Formula & Symmetry & System & observed & Functional & Result \\
\hline
InGa2N3 & P63mc & - & - & HSE03 & computed band gap 1.52 eV \\
Cd$_2$NF & P$\bar{3}$m1 & - & - & DFT (PBE) & volume 15.4 Å³ per atom \\
Cu$_2$InAlTe$_4$ & I$\bar{4}$ & -1.2% [110] uniaxial strain & - & DFT (PBEsol) & computed smallest direct gap 0.520 eV \\
WRuN & P4/nmm & - & - & r2SCAN+SOC & density of states within about 0.2 eV of the Fermi level 0.675 states/eV per atom \\
potassium hexachlorotitanate(IV) & P2$_1$/c & - & K2TiCl6 (Fm-3m): density 2.4 g/cm³ (298 K) & DFT (r2SCAN) & density 2.366 g/cm³; mean distance to the nearest neighbour 2.540 Å; lattice constant a 6.935 Å; lattice constant b 6.941 Å; lattice constant c 12.04 Å; β of the conventional cell 124.9 ° \\
PbSb2O6-type strontium metaantimonate & P$\bar{3}$1m & - & band gap 5.0 eV (powder, optical) & DFT (PBE) & computed band gap 3.03 eV \\
CSiO$_4$ & I4$_1$md & -1.2% [110] uniaxial strain & - & PET-OMat-S (machine-learned potential) & volume 9.8 Å³ per atom \\
Sc2GaAlS6 & Cm & - & - & DFT (PBEsol) & volume 19.7 Å³ per atom \\
Ni$_3$Co$_3$Sn$_2$ & Pmm2 & - & - & DFT (PBE) & magnetic moment 0.47 μB per atom \\
ZrZn$_3$ & Pm$\bar{3}$m & - & - & PET-MAD-S 1.6 (machine-learned potential) & bulk modulus 103 GPa \\
Li$_5$AgCl$_6$ & C2/m & - & - & DFT (LDA) & volume 16.2 Å³ per atom \\
WMoS$_3$Te & P3m1 & +3% biaxial (0001) strain at constant perpendicular cell length & - & PET-OMAD-S+D3(BJ) (machine-learned potential) & energy relative to the unstrained cell 26.74 meV/atom; mean in-plane stress, positive in tension 7.462 GPa \\
nickel trialuminide & R$\bar{3}$m & +1.5% isotropic strain within the (0001) plane & - & DFT (PBEsol) & strain normal to the (0001) plane -1.164 % \\
Cs4I3Br & Im-3m & at 3 GPa & - & r2SCAN+D3(BJ) & computed band gap 4.48 eV \\
bismuth(III) phosphate & Cmcm & +0.75% isotropic strain within the (010) plane & - & DFT (PBEsol) & energy relative to the unstrained cell 0.826 meV/atom; mean in-plane stress, positive in tension 1.492 GPa \\
Sc$_3$InN$_4$ & P2/m & - & - & PET-OMat-S+D3(BJ) (machine-learned potential) & volume 11.6 Å³ per atom \\